MgCd3S2Se2 (R3m), (0001) in-plane biaxial strain of +2% by HSE06 => cell volume per atom 21.5 Å³/atom
Cu2HgPbSe2Te2 (C2), -3% uniaxial deformation along [001] by PET-MAD-S 1.6 (machine-learned potential) => cell volume per atom 28.2 Å³/atom
GdFeO3-type LaTiO3 by PBEsol => cell volume per atom 12.1 Å³/atom [expt.: volume 12.52 Å³/atom (diffraction)]
Sc3Ga2N5 (I-4m2), (001) in-plane biaxial strain of -1.2% by PET-MAD-S 1.6+D3(BJ) (machine-learned potential) => cell volume per atom 12.9 Å³/atom